- MgSn<sub>3</sub> (space group P4/mmm): DFT (LDA) DOS near E<sub>F</sub> (about ±0.4 eV) 0.475 states/eV per atom
- Co<sub>2</sub>ZnGa (space group I4/mmm): DFT-HSE06 DOS near E<sub>F</sub> (about ±0.4 eV) 0.214 states/eV per atom, largest single-site spin moment (m<sub>max</sub>) 1.714 Bohr magnetons
- Mn<sub>2</sub>Ni<sub>9</sub>Sb (space group P4/mmm): N12 DOS near E<sub>F</sub> (about ±0.4 eV) 1.007 states/eV per atom, spin polarization around the Fermi energy 8.64 %, largest single-site spin moment (m<sub>max</sub>) 3.129 Bohr magnetons
- TaNb<sub>2</sub>Mo<sub>2</sub>W<sub>6</sub> (space group Cm), (100) plane strained biaxially by -3%: r2SCAN+SOC DOS near E<sub>F</sub> (about ±0.4 eV) 0.412 states/eV per atom
- Mg3Fe2Ce (space group P6/mmm): r2SCAN+SOC (remark: doubtful) DOS near E<sub>F</sub> (about ±0.4 eV) 1.317 states/eV per atom, largest single-site spin moment (m<sub>max</sub>) 2.896 Bohr magnetons, max. abs. orbital moment on a single atom 0.163 Bohr magnetons
- TiAlB<sub>4</sub> (space group P6/mmm), under biaxial strain of +3% in the (11-20) plane, other dimensions fixed: rMS-RPBEl DOS near E<sub>F</sub> (about ±0.4 eV) 0.213 states/eV per atom
- CaTa<sub>7</sub>O<sub>9</sub> (space group P4/mmm): DFT-HSE06 DOS near E<sub>F</sub> (about ±0.4 eV) 0.142 states/eV per atom, Hill shear modulus 127.7 GPa, Young's modulus (Voigt–Reuss–Hill average) 325.6 GPa, elastic constant C<sub>11</sub> 557.0 GPa, elastic constant C<sub>12</sub> 112.2 GPa, elastic constant C<sub>13</sub> 108.4 GPa
- Cu5RuAl6 (space group Cmmm): DFT (LDA) DOS near E<sub>F</sub> (about ±0.4 eV) 0.247 states/eV per atom
- Ba4NiAgO8 (space group Cmmm), -2% uniaxial strain along [100]: DFT-PBEsol DOS near E<sub>F</sub> (about ±0.4 eV) 0.746 states/eV per atom, spin polarization around the Fermi energy -18.19 %, largest single-site spin moment (m<sub>max</sub>) 0.275 Bohr magnetons, strain energy E<sub>s</sub> 2.889 meV per atom, uniaxial stress (tension positive) -2.927 GPa
- Cd3Ag2Zn2P4 (space group P-3m1): vdW-DF-cx DOS near E<sub>F</sub> (about ±0.4 eV) 0.239 states/eV per atom
- Nb2WIrO8 (space group Imm2): DFT (LDA) DOS near E<sub>F</sub> (about ±0.4 eV) 0.401 states/eV per atom
- Ta<sub>3</sub>TiRh<sub>4</sub>Cu<sub>16</sub> (space group P-43m): DFT-r2SCAN DOS near E<sub>F</sub> (about ±0.4 eV) 0.454 states/eV per atom
- Rb<sub>2</sub>MoWCl<sub>12</sub> (space group R-3m): TM (remark: doubtful: the average over energy may be far from the value at the Fermi level itself, and can even change the other way) DOS near E<sub>F</sub> (about ±0.4 eV) 0.492 states/eV per atom
- Sc3SnC2 (space group P63/mmc): DFT-r2SCAN DOS near E<sub>F</sub> (about ±0.4 eV) 0.567 states/eV per atom
- Zr<sub>4</sub>SnSe<sub>6</sub>Te<sub>4</sub> (space group P3m1): rev-vdW-DF2 DOS near E<sub>F</sub> (about ±0.4 eV) 0.300 states/eV per atom
- inverse trirutile WV<sub>2</sub>O<sub>6</sub>, [100] axis strained uniaxially by +1.5%: r2SCAN+D3(BJ) DOS near E<sub>F</sub> (about ±0.4 eV) 0.366 states/eV per atom, spin polarization around the Fermi energy 99.23 %, largest single-site spin moment (m<sub>max</sub>) 1.567 Bohr magnetons [lab value: unstrained WV2O6 (P42/mnm): ordered moment 0.9 μB (for V, neutron powder diffraction)]
- Y<sub>4</sub>Hf<sub>2</sub>As<sub>5</sub>P (space group Cm): DFT-PBEsol DOS near E<sub>F</sub> (about ±0.4 eV) 0.284 states/eV per atom
- WTa<sub>2</sub>Al<sub>8</sub> (space group C2/m), [001] axis strained uniaxially by -2%: OFR2 DOS near E<sub>F</sub> (about ±0.4 eV) 0.379 states/eV per atom
- Rh<sub>3</sub>Ni<sub>3</sub>Ru<sub>2</sub>Al<sub>8</sub> (space group P4/mmm), under biaxial strain of +1% in the (001) plane, other dimensions fixed: HISS DOS near E<sub>F</sub> (about ±0.4 eV) 0.217 states/eV per atom, strain energy E<sub>s</sub> 3.828 meV per atom, mean in-plane stress σ<sub>∥</sub> (positive = tensile) 4.751 GPa
- ZrWCr<sub>4</sub> (space group Pmma), same cell size and shape as MoWCr<sub>4</sub>: DFT-r2SCAN DOS near E<sub>F</sub> (about ±0.4 eV) 0.919 states/eV per atom
- Mg<sub>6</sub>Pd<sub>8</sub>PbAs (space group P2/m): DFT-r2SCAN DOS near E<sub>F</sub> (about ±0.4 eV) 0.356 states/eV per atom
- W2VSnSe8 (space group P3m1): r2SCAN+rVV10 DOS near E<sub>F</sub> (about ±0.4 eV) 0.425 states/eV per atom, spin polarization around the Fermi energy 33.98 %, largest single-site spin moment (m<sub>max</sub>) 1.454 Bohr magnetons
- Sc3As2Se (space group P63/mmc), +3% uniaxial strain along [0001], other dimensions held: DFT-r2SCAN DOS near E<sub>F</sub> (about ±0.4 eV) 0.342 states/eV per atom, strain energy E<sub>s</sub> 8.940 meV per atom, uniaxial stress (tension positive) 4.608 GPa
- Pt3AgCu4In4 (space group P3m1): DFT-PBEsol DOS near E<sub>F</sub> (about ±0.4 eV) 0.326 states/eV per atom
- InNbBr<sub>5</sub> (space group Imma): DFT-PBEsol DOS near E<sub>F</sub> (about ±0.4 eV) 0.825 states/eV per atom
- LaCu2AsP (space group Cmcm): AM05 DOS near E<sub>F</sub> (about ±0.4 eV) 0.366 states/eV per atom
- Pt<sub>4</sub>PdFe<sub>7</sub> (space group P-1): DFT-r2SCAN DOS near E<sub>F</sub> (about ±0.4 eV) 0.678 states/eV per atom, spin polarization around the Fermi energy -60.00 %, largest single-site spin moment (m<sub>max</sub>) 3.068 Bohr magnetons
- CdWSe<sub>4</sub> (space group P2/c), same cell size and shape as MgWSe<sub>4</sub>: DFT-PBEsol DOS near E<sub>F</sub> (about ±0.4 eV) 0.353 states/eV per atom
- Fe<sub>6</sub>In<sub>2</sub>SnPb<sub>3</sub> (space group Imm2), pressurized to 6 GPa: HSE12 (remark: not the ground state) DOS near E<sub>F</sub> (about ±0.4 eV) 0.289 states/eV per atom, spin polarization around the Fermi energy -8.81 %, largest single-site spin moment (m<sub>max</sub>) 2.978 Bohr magnetons
- C<sub>20</sub>H<sub>20</sub>F<sub>6</sub>O<sub>4</sub>PS<sub>12</sub> (space group P-1): PBEsol+D3 DOS near E<sub>F</sub> (about ±0.4 eV) 0.069 states/eV per atom
- Ge2STe3 (space group P-3m1): r2SCAN+rVV10 DOS near E<sub>F</sub> (about ±0.4 eV) 0.457 states/eV per atom
- Fe<sub>5</sub>Co<sub>4</sub>Si<sub>3</sub> (space group Imm2): DFT-PBEsol DOS near E<sub>F</sub> (about ±0.4 eV) 0.631 states/eV per atom, spin polarization around the Fermi energy -20.93 %, largest single-site spin moment (m<sub>max</sub>) 2.693 Bohr magnetons